[PET-OMat-S (machine-learned potential)] K₂WCl₆ (potassium hexachlorotungstate(IV)) (space group Fm-3m), (111) facet, 11.5 Å slab: γ_surf = 0.04 J m-2
[DFT-PBE] Mo (space group Im-3m), (111) surface, 4.5 Å film (remark: doubtful): E_vac − E_F = 3.90 eV [experimental value: work function = 4.15 eV (single crystal, (111) face, field emission Fowler-Nordheim slope)]
[BLYP] TiCrAgS₄ (space group Imma): maximum atom-resolved spin moment = 2.785 Bohr magnetons
[PBE+D3] GaIn₂P₃ (space group P3m1): calculated E_g (direct) = 0.656 eV
[DFT-r2SCAN] ordered Al₀.₄In₀.₂Ga₀.₄P₀.₆As₀.₄ (space group Cm) (remark: doubtful: it includes the strain energy of another functional's geometry): ΔE_f = -0.53 eV/atom
[DFT (LDA)] alpha-molybdenum trichloride, sheet, thickness 1 layer: E_vac − E_VBM = 5.42 eV
[PBE+D3] MgGe₂O₅ (space group Pc), N dopant on an O site (site 2 of 10), site fraction 1/20 (remark: doubtful: it includes the strain energy of another functional's geometry): ΔE_sub = 3.95 eV
[DFT-r2SCAN] ZnRu₂Ge (110) surface (space group P4/mmm), 6.3 Å slab: mean nearest-neighbor separation = 2.542 Å, film thickness measured between the outermost atomic centers = 4.410 Å, closest atom–atom distance = 2.491 Å
[DFT-PBEsol] AgTi₃ (space group P6₃/mmc), neutral interstitial N atom, supercell size: 24 atoms: maximum atomic displacement in the host lattice = 0.044 Å
[BLYP] cubic Laves phase Al₂Sr, neutral vacant Sr site, supercell size: 24 atoms: average DOS within approximately ±0.4 eV of the Fermi level = 0.543 states/eV per atom
[HSE06@PBE] NaGe₃P₃ (space group Pmc2₁), neutral vacant Ge site (next to 1 Ge and 3 P), supercell size: 28 atoms (remark: doubtful: the cell, or its vacuum, may be too small for this result): calculated widest band gap in the vicinity of the Fermi level = 1.450 eV, calculated energy gap between occupied and unoccupied states = 1.450 eV [experimental value: undoped NaGe3P3 (Pmc21): optical gap = 2.06 eV (at an unstated temperature, by diffuse reflectance)]
[revPBE] ordered Si₀.₇₅Ge₀.₂₅ (space group Imm2), C dopant on a Ge site, site fraction 1/8: calculated energy gap between occupied and unoccupied states = 0.000 eV
[rSCAN] SiS₂ (silicon disulfide) (space group P4₂/nmc), sheet, 4L (remark: doubtful): harmonic mean of the directional hole effective masses = 0.625 m_0
[DFT-r2SCAN] TiWC₂ (11-20) surface (space group P-6m2), 5.4 Å slab: γ_surf = 2.39 J m-2
[DFT-PBEsol] ordered Sc₀.₇₅Al₀.₂₅N (010) surface (space group P2₁/m), 7.7 Å slab: calculated E_g (direct) = 0.457 eV
[PBE+D3(BJ)] BiSb₃Se₃Te₃ (space group Cm): avg. interlayer spacing = 9.709 Å
[SCAN] scheelite-type NaO₄I (001) surface, 11.7 Å slab: E_vac − E_CBM = 6.06 eV
[PET-MAD-S 1.6 (machine-learned potential)] Th2SbO2I (space group P4mm), Se substituting for I, 1 in 4: ΔE_sub = -0.19 eV
[PBEsol+D3(BJ)] LaI₂ (lanthanum diiodide) (space group I4/mmm), sheet, thickness 1 layer: E_vac − E_F = 3.90 eV
[revPBE] Mn₂Cd₃Te₅ (space group Cm), Bi dopant on a Te site (site 3 of 5), site fraction 1/15: net spin magnetic moment per cell = 29 Bohr magnetons, maximum atom-resolved spin moment = 4.783 Bohr magnetons
[DFT-PBEsol] Al₃MnNi₄ (space group Im-3m) (remark: not the ground state): B_0 = 175 GPa
[AM05] Ag (space group Fm-3m), (111) surface, 12.0 Å film: average DOS within approximately ±0.2 eV of the Fermi level = 0.295 states/eV per atom
[PBE+D3(BJ)] PtSe2 (space group C2/m): a = 6.532 Å, length of lattice vector b = 3.773 Å, unit cell dimension c = 4.816 Å, mass per unit volume = 9.878 g cm⁻³, mean nearest-neighbor separation = 2.526 Å, average distance between Pt and its 6 nearest neighbours = 2.526 Å [experimental value: PtSe2 (P-3m1): density = 9.53 g/cm³]
[DFT (LDA)] ordered Ga₀.₅Al₀.₅As (11-20) surface (space group P3m1), 4.0 Å slab: calculated bandgap energy = 1.88 eV
[PET-MAD-S 1.6 (machine-learned potential)] YSi₂ (yttrium disilicide) (space group P6/mmm), neutral interstitial C atom, 24-atom supercell, Y-rich conditions: E_f = 1.60 eV
[rev-vdW-DF2] TaScS₆ (space group Pm), sheet, thickness 1 layer: ΔE_f = -1.09 eV/atom
[PET-OMAD-S (machine-learned potential)] Ga2PAs (space group P3m1): ΔE_f = -0.34 eV/atom
[DFT-PBE] corundum-type Ti2O3 (space group R-3c), (0001) surface, 4.6 Å film (remark: doubtful: it includes the strain energy of another functional's geometry): γ_surf = 1.19 J m-2
[DFT (LDA)] Na3BSe3 (space group C2/c): cell volume per atom = 22.0 A^3/atom
[DFT-PBEsol] beta-Sn (space group I41/amd): a = 5.821 Å, unit cell dimension c = 3.176 Å, mass per unit volume = 7.327 g cm⁻³, mean nearest-neighbor separation = 3.017 Å, closest atom–atom distance = 3.017 Å [experimental value: a = 5.82, c = 3.16 Å (white tin (tetragonal)), density = 7.3 g/cm³ (A5, 298 K)]
[optB88-vdW] ordered NbW₀.₅Mo₀.₅S₄ (space group Cm) (remark: doubtful): average DOS within approximately ±0.4 eV of the Fermi level = 0.436 states/eV per atom
[DFT-PBEsol] FeSi-type ruthenium monosilicide, Ni dopant on a Ru site, site fraction 1/32 (remark: doubtful: it includes the strain energy of another functional's geometry): ΔE_sub = 0.37 eV